Computed values

formula & symmetry & system & theory & remark & result & lab value \\
\hline
CdHgTe2 & P3m1 & at 1 GPa & DFT (PBEsol) & - & volume 33 Å³/atom & - \\
intermetallic WMo & #65 & uniaxial ε_[001] = +1.6%, ε$_{⊥}$ = 0 & AM05 & doubtful & energy relative to the unstrained cell 6.076 meV/atom & - \\
yttrium scandium aluminum nitride (Y$_{2}$ScAlN$_{4}$) & #10 & at 4 GPa & DFT (r2SCAN) & - & lattice constant a 5.615 Å; lattice constant b 3.240 Å; lattice constant c 5.646 Å; density 5.264 g/cm³; mean distance to the nearest neighbour 2.248 Å; shortest distance from Sc to its first shell of neighbours 2.240 Å & - \\
Ag$_{2}$La$_{2}$Si$_{3}$O$_{10}$ & #139 & in the Na$_{2}$La$_{2}$Si$_{3}$O$_{10}$ lattice & DFT (PBEsol) & - & mean electron effective mass 0.54 m_e & - \\
NaFeNb2O6 & P4/mmm & at 5 GPa & DFT (PBE) & - & change in volume -2.513 % & - \\
yttrium nitride (YN) & #129 & - & DFT (PBEsol) & - & calculated band gap 1.1 eV & YN (Fm-3m): band gap = 1.5 eV \\
cadmium zinc sulfide (Cd$_{5}$ZnS$_{6}$) & #146 & biaxially strained by -1% in the (0001) plane & PBE0@PBE & - & calculated band gap 3.0 eV & - \\
intermetallic CoFe & #187 & uniaxial strain ε = -1% along [0001] & MEAM (force field) & - & volume 11 Å³/atom & unstrained CoFe (Pm-3m): volume = 11.66 Å³/atom (diffraction) \\
PtInAl & F-43m & - & DFT-LDA & - & lowest optical phonon at the zone centre (negative if imaginary) 168.1 cm⁻¹ & - \\
Ga$_{8}$SnGeO$_{16}$ & #2 & biaxially strained by -2% in the (010) plane & DFT (PBEsol) & - & energy relative to the unstrained cell 8.176 meV/atom; mean in-plane stress, positive in tension -5.732 GPa & - \\
willemite-II Si3N4 & I-43d & - & DFT (PBEsol) & - & lattice constant a 6.457 Å; density 3.461 g/cm³; mean distance to the nearest neighbour 1.748 Å; shortest distance from Si to another atom 1.748 Å & Si3N4 (hexagonal): density = 3.2 g/cm³ (293 K) \\
GeSiCSn & #31 & uniaxial strain ε = +1% along [001] & PBEsol+D3(BJ) & - & volume 18 Å³/atom & - \\
lead tungsten oxide (Pb$_{2}$WO$_{5}$) & #62 & - & PET-OMat-S (machine-learned potential) & - & volume 15 Å³/atom & - \\
Ga$_{3}$N$_{2}$Sb & #156 & - & DFT (PBEsol) & doubtful & density of states within about 0.2 eV of the Fermi level 0.207 states/eV per atom & - \\
cadmium mercury zinc sulfide (CdHgZn$_{2}$S$_{4}$) & #156 & biaxially strained by -1% in the (0001) plane & DFT (r2SCAN) & - & hole mass (harmonic mean over directions) 0.371 m_e & - \\
BiTeCl & - & 2D slab, uniaxial Δa/a$_{0}$ = -1.6%, with a the shortest lattice vector & DFT (PBEsol) & doubtful & ionization energy 5.8 eV & - \\